Relaxed structures from a DFT study of interstitial Fe in ZrO2 (Pca21)

They can include metastable forms and reference structures, such as a clean host or a free molecule. Learned potentials proposed many of the starting structures, and made any amorphous part.

A periodic cell (FeO64Zr32, charge +3, net moment 1 μB), relaxed in DD-RSH-CAM with forces of up to 0.15 eV/Å left:
97
Lattice="10.5722 0 0 5.2861 -10.1442 0 5.2861 0 -10.1948" pbc="T T T"
Zr 18.718 -6.188 -10.164
Zr 13.331 -6.067 -10.184
Zr 16.033 -3.894 -10.188
Zr 10.752 -3.838 -10.17
Zr 8.076 -1.363 -10.167
Zr 10.738 -8.927 -10.126
Zr 16.504 -8.906 -10.101
Zr 13.489 -1.24 -10.149
Fe 13.872 -8.761 -9.999
O 12.562 -9.84 -9.135
O 15.03 -9.95 -9.035
O 12.042 -5.167 -8.879
O 17.352 -5.147 -8.888
O 14.695 -4.966 -8.907
O 9.411 -4.874 -8.884
O 12.392 0 -8.874
O 15.008 -0.009 -8.89
O 13.909 -7.436 -8.613
O 6.145 -2.683 -8.562
O 8.717 -7.313 -8.473
O 11.353 -2.755 -8.456
O 16.732 -7.807 -8.371
O 14.008 -2.314 -8.4
O 8.7 -2.196 -8.419
O 11.302 -7.862 -8.323
Zr 10.377 -6.259 -7.599
Zr 15.714 -6.247 -7.618
Zr 7.788 -3.855 -7.612
Zr 13.02 -3.856 -7.568
Zr 10.43 -1.181 -7.612
Zr 5.098 -1.337 -7.486
Zr 18.436 -8.829 -7.439
Zr 13.023 -8.769 -7.323
O 14.344 -10.04 -6.37
O 6.414 -0.084 -6.433
O 11.692 -0.105 -6.362
O 9.058 -10.061 -6.28
O 6.419 -5.232 -6.344
O 11.706 -5.222 -6.321
O 9.051 -4.926 -6.321
O 14.374 -4.939 -6.345
O 14.888 -7.441 -6.08
O 9.667 -7.4 -5.936
O 7.058 -2.79 -5.946
O 12.396 -2.833 -5.874
O 9.763 -2.27 -5.919
O 17.64 -7.875 -5.788
O 4.445 -2.302 -5.81
O 12.31 -7.848 -5.708
Zr 15.934 -8.954 -5.098
Zr 10.663 -3.876 -5.052
Zr 8.052 -1.235 -5.091
Zr 10.627 -8.979 -5.034
Zr 8.061 -6.251 -5.024
Zr 13.34 -6.208 -5.027
Zr 5.415 -3.912 -5.037
Zr 13.299 -1.245 -5.024
O 6.686 -0.185 -3.859
O 14.616 -9.998 -3.818
O 11.979 -5.264 -3.774
O 6.719 -5.206 -3.787
O 9.374 -4.963 -3.786
O 14.631 -4.926 -3.801
O 11.946 -0.173 -3.838
O 9.313 -10.001 -3.748
O 13.982 -7.32 -3.369
O 8.659 -2.263 -3.386
O 11.268 -7.973 -3.26
O 5.994 -7.914 -3.322
O 8.665 -7.325 -3.307
O 6.01 -2.833 -3.305
O 11.302 -2.84 -3.343
O 3.36 -2.236 -3.287
Zr 7.696 -8.987 -2.63
Zr 13.078 -8.994 -2.603
Zr 13.023 -3.901 -2.552
Zr 5.115 -6.272 -2.507
Zr 10.415 -6.319 -2.513
Zr 7.77 -3.855 -2.525
Zr 5.121 -1.205 -2.516
Zr 10.395 -1.18 -2.525
O 3.839 -4.886 -1.261
O 9.143 -4.94 -1.266
O 6.52 -0.182 -1.273
O 1.096 -0.122 -1.277
O 8.922 -9.98 -1.213
O 14.38 -9.982 -1.244
O 11.741 -5.272 -1.231
O 6.488 -5.212 -1.242
O 12.628 -7.833 -0.864
O 7.278 -7.868 -0.762
O 7.214 -2.853 -0.763
O 12.449 -2.891 -0.828
O 9.831 -2.279 -0.828
O 4.539 -2.209 -0.772
O 4.637 -7.249 -0.744
O 9.819 -7.497 -0.646

A periodic cell (FeO64Zr32, charge +3, net moment 5 μB), relaxed in DD-RSH-CAM with forces of up to 0.16 eV/Å left:
97
Lattice="10.5722 0 0 5.2861 -10.1442 0 5.2861 0 -10.1948" pbc="T T T"
Zr 18.73 -6.165 -10.18
Zr 13.305 -6.038 -10.171
Zr 10.752 -3.825 -10.168
Zr 10.744 -8.927 -10.137
Zr 8.075 -1.399 -10.126
Zr 13.521 -1.241 -10.136
Zr 16.634 -8.902 -10.025
Fe 13.926 -8.772 -10.039
O 15.113 -10.044 -9.092
O 12.565 -9.869 -9.105
O 17.81 -10.073 -8.859
O 12.032 -5.153 -8.866
O 17.336 -5.16 -8.885
O 9.404 -4.872 -8.883
O 14.679 -4.943 -8.903
O 15.096 -0.067 -8.929
O 13.937 -7.4 -8.583
O 6.18 -2.679 -8.591
O 8.727 -7.318 -8.517
O 11.381 -2.731 -8.468
O 14.035 -2.322 -8.401
O 8.725 -2.233 -8.4
O 11.328 -7.838 -8.34
O 16.741 -7.802 -8.295
Zr 10.371 -6.254 -7.608
Zr 15.681 -6.238 -7.612
Zr 7.77 -3.877 -7.599
Zr 13.026 -3.844 -7.561
Zr 10.437 -1.207 -7.579
Zr 5.136 -1.344 -7.493
Zr 13.014 -8.728 -7.296
Zr 18.479 -8.747 -7.349
O 14.334 -10.044 -6.395
O 6.42 -0.071 -6.413
O 11.697 -0.087 -6.369
O 9.073 -10.086 -6.302
O 6.404 -5.223 -6.328
O 11.685 -5.22 -6.317
O 9.045 -4.939 -6.313
O 14.356 -4.949 -6.341
O 14.84 -7.461 -6.085
O 9.581 -7.471 -6.022
O 7.036 -2.771 -5.965
O 12.372 -2.826 -5.884
O 9.747 -2.271 -5.893
O 4.43 -2.323 -5.832
O 17.608 -7.858 -5.73
O 12.257 -7.815 -5.707
Zr 15.91 -8.96 -5.105
Zr 8.035 -1.229 -5.094
Zr 10.615 -8.985 -5.034
Zr 8.051 -6.233 -4.99
Zr 13.328 -6.203 -5.013
Zr 5.402 -3.898 -5.016
Zr 10.654 -3.885 -5.035
Zr 13.299 -1.252 -5.045
O 11.922 -0.194 -3.857
O 9.291 -10.004 -3.78
O 14.592 -9.996 -3.833
O 11.981 -5.253 -3.771
O 6.715 -5.205 -3.769
O 9.373 -4.975 -3.774
O 14.63 -4.937 -3.798
O 6.667 -0.188 -3.85
O 13.972 -7.328 -3.373
O 8.65 -2.256 -3.383
O 11.26 -7.975 -3.275
O 5.968 -7.925 -3.326
O 8.668 -7.342 -3.317
O 6.005 -2.829 -3.293
O 11.296 -2.84 -3.339
O 3.366 -2.251 -3.322
Zr 7.663 -9.008 -2.66
Zr 13.068 -9.001 -2.605
Zr 13.022 -3.89 -2.556
Zr 5.111 -6.282 -2.5
Zr 10.417 -6.345 -2.48
Zr 7.759 -3.836 -2.514
Zr 5.091 -1.175 -2.499
Zr 10.389 -1.177 -2.535
O 8.888 -10.07 -1.298
O 14.375 -9.975 -1.252
O 3.841 -4.873 -1.266
O 9.133 -4.947 -1.257
O 6.521 -0.179 -1.25
O 1.078 -0.093 -1.297
O 11.745 -5.259 -1.231
O 6.478 -5.2 -1.232
O 12.632 -7.803 -0.894
O 7.263 -7.842 -0.795
O 12.445 -2.885 -0.841
O 9.834 -2.283 -0.841
O 4.529 -2.23 -0.779
O 9.898 -7.486 -0.659
O 4.628 -7.239 -0.749
O 7.223 -2.854 -0.746
Zr 10.75 -3.893 -0.001

A periodic cell (FeO64Zr32, charge +2, net moment 4 μB), relaxed in DD-RSH-CAM with forces of up to 0.14 eV/Å left:
97
Lattice="10.5722 0 0 5.2861 -10.1442 0 5.2861 0 -10.1948" pbc="T T T"
Zr 18.706 -6.201 -10.171
Zr 10.75 -3.853 -10.178
Zr 16.042 -3.882 -10.187
Zr 8.113 -1.319 -10.157
Zr 13.46 -1.231 -10.169
Zr 10.708 -8.937 -10.148
Zr 16.41 -8.927 -10.141
Fe 13.78 -8.749 -9.963
O 14.978 -10.053 -9.026
O 12.372 -10.014 -9.021
O 20.162 -10.071 -8.873
O 12.042 -5.186 -8.892
O 17.334 -5.178 -8.896
O 9.402 -4.889 -8.897
O 14.683 -4.929 -8.91
O 12.296 -0.047 -8.902
O 13.905 -7.352 -8.464
O 6.1 -2.743 -8.5
O 16.684 -7.859 -8.385
O 8.692 -7.295 -8.445
O 11.346 -2.792 -8.444
O 13.986 -2.272 -8.397
O 8.695 -2.236 -8.409
O 11.284 -7.872 -8.341
Zr 15.697 -6.261 -7.63
Zr 10.386 -6.248 -7.608
Zr 7.773 -3.875 -7.614
Zr 13.037 -3.863 -7.59
Zr 10.438 -1.205 -7.613
Zr 18.424 -8.883 -7.521
Zr 5.1 -1.284 -7.533
Zr 12.963 -8.813 -7.35
O 14.348 -10.017 -6.374
O 6.4 -0.102 -6.374
O 11.715 -0.131 -6.374
O 9.067 -10.035 -6.306
O 6.434 -5.239 -6.349
O 11.73 -5.225 -6.333
O 9.073 -4.918 -6.333
O 14.387 -4.921 -6.349
O 14.994 -7.369 -5.97
O 9.74 -7.349 -5.898
O 7.112 -2.815 -5.907
O 12.421 -2.844 -5.873
O 9.789 -2.249 -5.874
O 17.706 -7.91 -5.814
O 4.486 -2.274 -5.846
O 12.359 -7.866 -5.702
Zr 15.963 -8.954 -5.115
Zr 5.429 -3.903 -5.053
Zr 10.686 -3.884 -5.054
Zr 8.064 -1.223 -5.079
Zr 13.321 -1.234 -5.06
Zr 10.635 -8.957 -5.019
Zr 8.07 -6.262 -5.046
Zr 13.369 -6.207 -5.031
O 9.318 -10.002 -3.793
O 14.631 -9.984 -3.818
O 6.729 -5.217 -3.798
O 12.002 -5.247 -3.784
O 9.376 -4.949 -3.792
O 14.656 -4.929 -3.802
O 6.699 -0.174 -3.837
O 11.962 -0.187 -3.846
O 5.996 -7.919 -3.353
O 8.67 -7.326 -3.313
O 13.965 -7.301 -3.328
O 6.014 -2.839 -3.31
O 11.3 -2.846 -3.322
O 3.37 -2.245 -3.319
O 8.66 -2.232 -3.344
O 11.271 -7.969 -3.238
Zr 7.701 -8.991 -2.642
Zr 13.083 -8.984 -2.592
Zr 5.13 -6.281 -2.51
Zr 10.411 -6.305 -2.498
Zr 7.762 -3.853 -2.541
Zr 13.04 -3.892 -2.545
Zr 5.104 -1.192 -2.523
Zr 10.41 -1.18 -2.53
O 8.988 -10.036 -1.307
O 6.494 -5.204 -1.252
O 3.844 -4.892 -1.264
O 9.143 -4.899 -1.27
O 6.53 -0.193 -1.275
O 1.124 -0.105 -1.285
O 14.397 -9.971 -1.245
O 11.76 -5.253 -1.242
O 12.605 -7.87 -0.823
O 7.184 -7.825 -0.831
O 7.225 -2.86 -0.756
O 12.473 -2.873 -0.803
O 4.564 -2.231 -0.781
O 9.857 -2.24 -0.792
O 9.85 -7.367 -0.662
O 4.601 -7.254 -0.743
Zr 8.068 -6.078 -0.001

A periodic cell (FeO64Zr32, charge -2), relaxed in DD-RSH-CAM with forces of up to 0.17 eV/Å left:
97
Lattice="10.5722 0 0 5.2861 -10.1442 0 5.2861 0 -10.1948" pbc="T T T"
Zr 10.733 -8.922 -10.154
Zr 18.615 -6.226 -10.193
Zr 10.726 -3.87 -10.182
Zr 15.946 -8.865 -10.093
Zr 8.063 -1.179 -10.125
Zr 13.355 -1.168 -10.147
O 11.998 -5.191 -9.019
O 17.317 -5.157 -8.974
O 14.675 -4.862 -8.975
O 14.704 -10.063 -8.882
O 19.944 -9.921 -8.887
O 9.334 -4.869 -8.914
O 6.695 -0.132 -8.909
O 12.029 -0.142 -8.877
O 14.061 -7.481 -8.757
O 11.308 -7.865 -8.352
O 8.595 -7.271 -8.399
O 6.014 -2.816 -8.407
O 11.303 -2.841 -8.41
O 8.64 -2.22 -8.367
O 13.972 -2.18 -8.418
O 16.559 -7.919 -8.337
Fe 12.762 -6.515 -7.698
Zr 18.299 -8.939 -7.611
Zr 10.246 -6.246 -7.618
Zr 7.719 -3.88 -7.639
Zr 13.091 -3.907 -7.618
Zr 5.103 -1.164 -7.631
Zr 10.421 -1.216 -7.611
Zr 13.067 -8.986 -7.488
Zr 15.469 -6.25 -7.549
O 11.769 -5.276 -6.431
O 6.489 -5.242 -6.384
O 9.097 -4.888 -6.365
O 9.114 -9.956 -6.347
O 14.459 -9.993 -6.293
O 14.536 -4.686 -6.251
O 6.48 -0.213 -6.326
O 11.775 -0.181 -6.342
O 7.209 -7.953 -5.809
O 9.826 -7.273 -5.835
O 7.197 -2.847 -5.825
O 12.47 -2.848 -5.825
O 9.83 -2.229 -5.825
O 4.568 -2.139 -5.818
O 15.186 -7.283 -5.734
O 12.501 -8.117 -5.553
Zr 13.41 -6.289 -5.138
Zr 8.041 -6.244 -5.095
Zr 5.458 -3.865 -5.081
Zr 10.742 -3.877 -5.094
Zr 8.078 -1.18 -5.052
Zr 13.391 -1.192 -5.077
Zr 10.722 -8.964 -5.044
Zr 16.033 -8.984 -5.044
O 12 -5.221 -3.858
O 9.356 -4.891 -3.858
O 9.359 -9.98 -3.766
O 14.661 -9.988 -3.772
O 6.722 -5.209 -3.832
O 14.659 -4.924 -3.776
O 12.024 -0.156 -3.792
O 6.708 -0.197 -3.749
O 5.995 -7.926 -3.285
O 8.615 -7.26 -3.319
O 5.987 -2.83 -3.263
O 11.268 -2.849 -3.303
O 3.355 -2.221 -3.297
O 8.638 -2.203 -3.289
O 11.239 -7.938 -3.244
O 13.922 -7.298 -3.213
Zr 10.398 -6.231 -2.596
Zr 7.729 -3.852 -2.551
Zr 13.045 -3.886 -2.563
Zr 7.75 -8.93 -2.523
Zr 12.995 -8.933 -2.505
Zr 5.083 -6.275 -2.522
Zr 5.103 -1.167 -2.479
Zr 10.394 -1.185 -2.505
O 6.445 -5.18 -1.322
O 11.743 -5.208 -1.308
O 3.801 -4.891 -1.258
O 9.12 -4.861 -1.322
O 1.134 -0.112 -1.257
O 9.036 -9.971 -1.217
O 14.349 -9.969 -1.238
O 6.389 -0.103 -1.204
O 9.84 -7.266 -0.878
O 7.143 -7.863 -0.809
O 1.905 -2.814 -0.78
O 7.181 -2.807 -0.771
O 12.452 -7.899 -0.709
O 4.542 -7.253 -0.701
O 4.534 -2.207 -0.73
O 9.833 -2.189 -0.749
Zr 8.119 -6.231 -0.097
Zr 10.738 -3.86 -0.001

A periodic cell (FeO64Zr32, charge -2, net moment 2 μB), relaxed in DD-RSH-CAM with forces of up to 0.11 eV/Å left:
97
Lattice="10.5722 0 0 5.2861 -10.1442 0 5.2861 0 -10.1948" pbc="T T T"
Zr 10.726 -8.929 -10.154
Zr 10.727 -3.882 -10.174
Zr 16.003 -3.883 -10.182
Zr 8.08 -1.217 -10.158
Zr 15.913 -8.832 -10.067
Zr 13.352 -1.175 -10.139
O 11.982 -5.297 -8.952
O 17.317 -5.158 -8.978
O 14.645 -4.888 -8.956
O 14.701 -10.106 -8.894
O 19.931 -9.954 -8.898
O 9.322 -4.862 -8.926
O 6.683 -0.202 -8.95
O 12.019 -0.149 -8.88
O 14.084 -7.558 -8.827
O 11.29 -7.938 -8.371
O 8.585 -7.283 -8.419
O 11.309 -2.875 -8.412
O 5.987 -2.838 -8.389
O 8.643 -2.234 -8.373
O 13.958 -2.2 -8.398
O 16.543 -7.932 -8.307
Zr 13.096 -9.111 -7.608
Zr 18.301 -8.941 -7.617
Zr 10.233 -6.233 -7.624
Zr 7.712 -3.887 -7.643
Zr 13.08 -3.939 -7.597
Zr 5.091 -1.181 -7.626
Zr 10.446 -1.233 -7.614
Fe 12.708 -6.652 -7.517
Zr 15.459 -6.262 -7.509
O 9.129 -9.938 -6.353
O 6.474 -5.23 -6.371
O 11.712 -5.174 -6.383
O 9.061 -4.883 -6.363
O 14.469 -9.977 -6.302
O 6.507 -0.212 -6.345
O 11.783 -0.175 -6.347
O 14.533 -4.647 -6.218
O 7.21 -7.952 -5.81
O 12.443 -7.95 -5.791
O 9.794 -7.261 -5.836
O 7.205 -2.841 -5.82
O 12.475 -2.807 -5.828
O 9.832 -2.212 -5.838
O 4.59 -2.115 -5.795
O 15.201 -7.251 -5.67
Zr 10.743 -8.933 -5.102
Zr 8.031 -6.24 -5.094
Zr 13.452 -6.222 -5.07
Zr 5.478 -3.846 -5.066
Zr 10.732 -3.849 -5.077
Zr 8.086 -1.173 -5.056
Zr 13.399 -1.175 -5.076
Zr 16.04 -8.976 -5.045
O 9.36 -4.875 -3.851
O 14.669 -9.982 -3.776
O 9.384 -9.947 -3.778
O 6.728 -5.195 -3.811
O 12.011 -5.186 -3.832
O 6.732 -0.141 -3.787
O 12.031 -0.143 -3.802
O 14.679 -4.895 -3.744
O 6.005 -7.921 -3.282
O 11.283 -7.901 -3.325
O 8.618 -7.247 -3.317
O 6.006 -2.801 -3.258
O 11.283 -2.827 -3.29
O 3.358 -2.197 -3.284
O 8.647 -2.202 -3.295
O 13.927 -7.296 -3.206
Zr 10.411 -6.224 -2.618
Zr 7.759 -8.926 -2.533
Zr 12.995 -8.932 -2.481
Zr 5.096 -6.278 -2.508
Zr 13.053 -3.869 -2.543
Zr 7.735 -3.839 -2.54
Zr 10.392 -1.172 -2.499
Zr 5.111 -1.143 -2.49
O 6.456 -5.191 -1.29
O 11.741 -5.212 -1.302
O 9.125 -4.861 -1.317
O 1.138 -0.117 -1.269
O 9.038 -9.979 -1.222
O 14.347 -9.975 -1.236
O 3.809 -4.894 -1.249
O 6.387 -0.098 -1.22
O 9.84 -7.274 -0.923
O 7.133 -7.874 -0.821
O 1.895 -2.838 -0.767
O 7.189 -2.823 -0.752
O 12.427 -7.899 -0.703
O 4.529 -7.268 -0.714
O 4.54 -2.228 -0.743
O 9.836 -2.192 -0.739
Zr 8.123 -6.255 -0.106
Zr 13.321 -6.224 0.001

A periodic cell (FeO64Zr32, charge -1, atomic moments summing to 1.1 μB), relaxed in r2SCAN with forces of up to 0.15 eV/Å left:
97
Lattice="10.5722 0 0 5.2861 -10.1442 0 5.2861 0 -10.1948" pbc="T T T"
Zr 10.732 -8.955 -10.191
Zr 15.986 -8.928 -10.156
Zr 8.092 -1.209 -10.191
Zr 13.374 -1.188 -10.18
O 11.956 -5.29 -8.959
O 14.613 -4.884 -8.953
O 14.671 -10.053 -8.915
O 19.916 -9.949 -8.91
O 17.24 -5.262 -8.939
O 9.28 -4.848 -8.935
O 6.681 -0.235 -8.935
O 11.999 -0.199 -8.906
O 14.033 -7.469 -8.635
O 11.284 -7.971 -8.361
O 8.591 -7.28 -8.407
O 5.977 -2.897 -8.359
O 11.286 -2.914 -8.371
O 13.939 -2.197 -8.372
O 16.554 -7.964 -8.335
O 8.625 -2.201 -8.338
Zr 7.725 -3.907 -7.662
Zr 13.082 -9.107 -7.638
Zr 18.313 -8.968 -7.647
Zr 15.557 -6.252 -7.596
Zr 10.261 -6.239 -7.642
Zr 13.074 -3.946 -7.628
Zr 5.101 -1.194 -7.647
Zr 10.436 -1.23 -7.637
Fe 12.676 -6.675 -7.505
O 9.157 -9.936 -6.369
O 6.522 -5.283 -6.376
O 11.792 -5.263 -6.382
O 9.127 -4.858 -6.36
O 6.527 -0.23 -6.365
O 11.806 -0.207 -6.361
O 14.474 -9.968 -6.339
O 14.558 -4.689 -6.283
O 7.233 -7.979 -5.799
O 12.498 -7.968 -5.818
O 9.832 -7.252 -5.812
O 15.195 -7.249 -5.764
O 7.235 -2.886 -5.805
O 12.507 -2.871 -5.807
O 9.872 -2.19 -5.794
O 4.611 -2.118 -5.769
Zr 10.743 -8.962 -5.117
Zr 16.04 -8.98 -5.087
Zr 8.058 -6.247 -5.102
Zr 13.448 -6.212 -5.093
Zr 5.486 -3.864 -5.086
Zr 10.743 -3.886 -5.096
Zr 8.099 -1.189 -5.083
Zr 13.394 -1.181 -5.097
O 14.644 -9.957 -3.802
O 9.355 -9.935 -3.806
O 6.707 -5.246 -3.817
O 11.996 -5.242 -3.831
O 9.345 -4.872 -3.836
O 14.658 -4.874 -3.779
O 6.71 -0.184 -3.813
O 12.001 -0.188 -3.814
O 5.997 -7.957 -3.273
O 11.281 -7.946 -3.304
O 8.619 -7.242 -3.271
O 11.271 -2.88 -3.262
O 3.343 -2.175 -3.25
O 8.635 -2.179 -3.259
O 13.931 -7.278 -3.24
O 5.999 -2.857 -3.238
Zr 7.766 -8.954 -2.552
Zr 10.415 -6.249 -2.597
Zr 7.759 -3.876 -2.554
Zr 13.057 -3.889 -2.557
Zr 13.037 -8.958 -2.538
Zr 5.113 -6.269 -2.541
Zr 5.119 -1.16 -2.538
Zr 10.413 -1.177 -2.536
O 14.418 -9.957 -1.259
O 11.783 -5.26 -1.291
O 6.497 -5.246 -1.295
O 3.851 -4.887 -1.266
O 9.158 -4.864 -1.299
O 1.212 -0.182 -1.268
O 9.122 -9.955 -1.249
O 6.473 -0.17 -1.247
O 7.185 -7.931 -0.762
O 9.869 -7.269 -0.82
O 12.482 -7.954 -0.719
O 4.562 -7.257 -0.709
O 1.933 -2.898 -0.716
O 7.218 -2.881 -0.719
O 4.574 -2.201 -0.72
O 9.867 -2.183 -0.717
Zr 8.112 -6.248 -0.077
Zr 13.336 -6.244 -0.018
Zr 5.442 -3.902 -0.004
Zr 10.723 -3.902 -0.01
